formula, space group, system, method, remark, result, expt.
Ag₂GaBC₂, "P-6m2, No. 187", -, SevenNet-0 (machine-learned potential), without LO-TO splitting, highest Γ-point phonon frequency 728 cm-1, -
HfTi₃Si₄, "Pm, No. 6", "ε_[010] = +2%, uniaxial", PBE, -, "density of states within about 0.2 eV of the Fermi energy 0.295 states/eV per atom; total energy per atom referenced to zero strain 3.586 meV atom⁻¹; uniaxial stress (+ tensile, − compressive) 3.910 GPa", -
GaBAsSb, "R3m, No. 160", -, PBE, -, crystallographic density D_x 5.463 g/cm3; average nearest-neighbor distance ⟨d_NN⟩ 2.245 Å; cell length a 3.888 Å; length of lattice vector c 19.31 Å; average of the 4 shortest interatomic distances from the B site 2.297 Å, -
Hf₂S₃Se, "P3m1, No. 156", -, PBE+D3(BJ), -, calculated band-gap energy 0.5 eV, -
TaVCo₆, "P-6m2, No. 187", -, PBEsol, -, V/N 11 A^3/atom, -
Pb₂SnSeTe₂, "Imm2, No. 44", -, PBEsol0, -, calculated smallest direct gap 1.097 eV, -
zinc(II) oxide, -, -, PBE, -, cell length a 3.287 Å; length of lattice vector c 5.306 Å; crystallographic density D_x 5.444 g/cm3; average nearest-neighbor distance ⟨d_NN⟩ 2.003 Å; shortest O–neighbor distance in the first coordination shell 2.003 Å; maximum distance from O to its first-shell neighbors 2.011 Å, "a = 3.249, c = 5.204 Å (wurtzite), density 5.7 g/cm³ (wurtzite, 300 K)"
SbVCl4I4, Pmmm, -, LDA, -, density of states within about 0.2 eV of the Fermi energy 0.460 states/eV per atom; spin polarization near the Fermi level 44.53 %; maximum local spin moment 0.821 Bohr magnetons, -
SnAl₄, "R-3m, No. 166", -, PET-OMat-S (machine-learned potential), without LO-TO splitting, highest Γ-point phonon frequency 311 cm-1, -
Cu6AlGe, Pmm2, +1% biaxial strain in the (100) plane, PBEsol, -, maximum distance from Cu to its first-shell neighbors 2.651 Å; lattice strain Δd/d_0 of the (100) planes -0.766 %, -
Sn₃Ge₃N₈, "Pm, No. 6", -, PET-OMat-S+D3(BJ) (machine-learned potential), -, formation energy from the elements 0.0 eV atom⁻¹, -
In2GaSbAs2, Cm, -, PET-OMat-S (machine-learned potential), -, G_H 25.44 GPa; Young's modulus (Voigt–Reuss–Hill average) 64.53 GPa; ν_VRH 0.268; empirical-model Hv 3.841 GPa; aggregate compressional wave velocity V_P 3.886 km s⁻¹; polycrystalline shear wave velocity 2.186 km s⁻¹, -
InAlCdO₄, "R3m, No. 160", -, PBEsol, doubtful, average high-frequency dielectric constant 4.644; polarization-averaged long-wavelength refractive index 2.155, -
Zr2Ti3N5, I4/mmm, -0.75% biaxial strain in the (001) plane, PET-MAD-S 1.6 (machine-learned potential), -, V/N 11 A^3/atom, -
calcite-type aluminum orthoborate, -, -, r2SCAN, -, lowest optical-branch frequency at the BZ center (negative for an imaginary mode) 325.5 cm-1, -
WSTe, -, atomically thin sheet, PBE, -, cell length a 3.373 Å; b lattice parameter 17.37 Å; average nearest-neighbor distance ⟨d_NN⟩ 2.517 Å; distance between the outermost atomic planes 3.855 Å, -
cadmium(II) chloride, -, "atomically thin sheet, uniaxial strain of +3% in the sheet plane, transverse to the shortest primitive vector, no Poisson relaxation", PBEsol, -, average nearest-neighbor distance ⟨d_NN⟩ 2.622 Å; distance between the outermost atomic planes 2.807 Å; shortest Cl–neighbor distance in the first coordination shell 2.622 Å; maximum distance from Cl to its first-shell neighbors 2.661 Å, -
TiMo, Cmmm, -2.4% uniaxial strain along [010], PBE, -, calculated band-gap energy 0.0 eV, -
MgZnO2, Pm, +2% biaxial strain in the (010) plane, PBE, -, cell length a 5.807 Å; b lattice parameter 3.241 Å; length of lattice vector c 10.66 Å; crystallographic density D_x 4.027 g/cm3; average nearest-neighbor distance ⟨d_NN⟩ 2.005 Å; shortest Zn–neighbor distance in the first coordination shell 2.014 Å, -
arsenic selenide, -, atomically thin sheet, rSCAN, -, calculated band-gap energy 1.6 eV, -
Al5InTe3Se3, -, sheet, PBEsol, doubtful, E_vac − E_CBM 3.7 eV, -
WMo₃S₄Se₄, "P3m1, No. 156", [11-20]–[1-100] shear strain: +5.4%, rev-vdW-DF2, doubtful: the gap is so narrow that the bands may be inverted, electron effective mass m* 0.65 m₀, -
BiSb₃Te₆, "Cm, No. 8", +2% (001) biaxial strain, PBE+D3(BJ), -, calculated band-gap energy 0.0 eV, "unstrained BiSb3Te6 (alloy, R-3m): band gap 0.17 eV (FTIR absorption edge)"
FeCo₂Pt, "Pmm2, No. 25", "ε_[010] = +1.6%, uniaxial", AM05, -, total magnetic moment per atom 1.6 Bohr magnetons per atom, -
rutile (titania), -, -, SevenNet-l3i5 (machine-learned potential), -, V/N 11 A^3/atom, volume 10.39 Å³/atom (diffraction)
Ag₂ClI, "P3m1, No. 156", -, GFN1-xTB (tight binding), -, lowest optical-branch frequency at the BZ center (negative for an imaginary mode) 28.21 cm-1, -
YGaS₃, "R3c, No. 161", external pressure of 0.5 GPa, PET-OMAD-S (machine-learned potential), -, K_0 67 GPa, -
ZrTiP₂Cl₂, -, atomically thin sheet, r2SCAN, doubtful, IP 5.7 eV, -
Li₂FeNi₃O₈, "R-3m, No. 166", "(0001) biaxial strain, ε_∥ = +2.25%, ε_⊥ = 0", LDA, -, "density of states within about 0.4 eV of the Fermi energy 0.493 states/eV per atom; spin polarization near the Fermi level -53.45 %; maximum local spin moment 1.199 Bohr magnetons; total energy per atom referenced to zero strain 9.120 meV atom⁻¹; average in-plane normal stress (+ tensile, − compressive) 7.520 GPa", -
WMoS₃Se, "P3m1, No. 156", -, HSE06@PBE, -, calculated smallest direct gap 1.388 eV, -
Ba3ReH7, P63/mmc, -, PET-OMAD-S+D3(BJ) (machine-learned potential), -, V/N 17 A^3/atom, -
Ga₅N₂As₃, "C2, No. 5", -, PBEsol, -, cell length a 11.41 Å; b lattice parameter 5.180 Å; length of lattice vector c 8.124 Å; crystallographic density D_x 5.783 g/cm3; average nearest-neighbor distance ⟨d_NN⟩ 2.117 Å; conventional unit cell angle β 134.0 °, -